Crystal, Symmetry, Case, Functional, Remark, Result, measured
CuPt-type In0.5Ga0.5As, -, -, r2SCAN+rVV10, -, calculated electronic band gap 0.16 eV, "In0.5Ga0.5As (alloy, F-43m): band gap 0.72 eV (polycrystal, 300 K, direct, n = 5e16 to 2.5e18 cm-3, photoconductivity)"
h-BN, P63/mmc, +3% uniaxial strain along [0001], rev-vdW-DF2, -, me* 0.57 m₀, -
14H-SiC, -, at 5 GPa, DFT (PBEsol), -, me* 0.46 m₀, "SiC (α, wurtzite, P63mc) at ambient pressure: electron mass 0.6 m_e"
CuCoSe2, P3m1, -, DFT (PBEsol), not the ground state, net spin moment 0.31 μB per atom, -
tetragonal BiTaO4, "I4_1/amd, No. 141", -1% axial strain in the [001] direction, DFT (PBEsol), -, mean transverse strain ε_trans 0.324 %, -
Fe3Co10Pt, P3m1, "+2% biaxial strain in the (0001) plane, other dimensions held", DFT (PBEsol), -, mean nearest-neighbor separation 2.466 Å; min. Co–1NN distance 2.425 Å; maximum distance from Co to its first-shell neighbors 2.677 Å, -
2H-BaMnO3, P63/mmc, -, MACE-MPA-0 (machine-learned potential), -, cell volume per atom 14.4 A^3/atom, volume 13.54 Å³/atom (diffraction)
fluorite-type AuGa2, -, -, optB88-vdW, -, cell volume per atom 20.0 A^3/atom, volume 18.57 Å³/atom (diffraction)